Q: What does PBE give for the neodymium ruthenium silicide NdRuSi3 (I4mm, tetragonal)?
A: The formation energy is -0.7 eV/atom.

As measured, NaFeF4 (P21/c) has a volume of 12.99 Å³/atom (diffraction).
Task: estimate the r²SCAN result for the sodium iron fluoride NaFeF4 (R-3, rhombohedral).
Answer: volume 13 Å³/atom